DFT results

PET-MAD-S 1.6 (machine-learned potential) predicts that CsGe2I6K (No. 160) (remark: doubtful: the cell and its end members may not have kept one structure) has an energy of mixing ΔE_mix (reference states: CsGeI3 and KGeI3, both in space group R3m) of 1.031 meV per atom.
vdW-DF-cx predicts that Ba2O6SbSc (No. 123) (remark: doubtful: the k-points may have missed a band edge, or a crossing of bands) has a calculated largest energy gap near the Fermi level of 0.474 eV. In the lab, Ba2O6SbSc (Fm-3m) shows a band gap of 4.2 eV (powder, diffuse reflectance).
LDA predicts that Fe2MoNi2 (C2/m) has a N(E) within ~0.4 eV of EF of 1.067 states/eV per atom, a spin polarisation near the Fermi level of -18.95 % and a maximum site-projected spin moment of 2.267 μ_B.
r2SCAN+SOC gives V substituting for Zr in Hf3ZrC4 (Pmmm) (1 in 4) a N(E) within ~0.4 eV of EF of 0.168 states/eV per atom.
PBE+D3(BJ) gives a sheet of Sb4Se3Te3 (No. 6) (1 layer thick) an average nearest-neighbour interatomic distance of 2.873 Å, a thickness between the outermost atoms of 7.367 Å, a cell length a of 4.120 Å and a unit-cell parameter b of 7.135 Å.
r2SCAN gives a neutral Ge vacancy defect (site 7 of 11) in Ge11Si (No. 1) (supercell of 24 atoms, under silicon-rich conditions) (remark: doubtful: it includes the strain energy of another functional's geometry) a defect formation enthalpy ΔHf of 2.84 eV.
LDA gives an IrO4W(010) slab (No. 65) (thickness t = 6.6 Å) a work function of 5.78 eV.
EAM (force field) gives a Cu4Ni(10-11) slab (No. 166) (thickness t = 8.6 Å) a surface energy σ of 2.35 J/m2.
r2SCAN+D3(BJ) predicts that a sheet of CaCl6Mg2 (No. 12) (2 layers thick) has an energy of cleavage of 0.20 J/m2.
PBEsol predicts that Al10As4PSb5 (No. 1) has an effective mass of electrons of 0.34 m_0.
PBEsol gives the (100) surface of YSc2InN4 (I4/mmm) (9.3 Å film) an electron affinity χ of 2.82 eV.
HSE06 gives the (100) surface of PbSnSe2 (P4/nmm) (4.3 Å film) an ionization potential of 5.13 eV.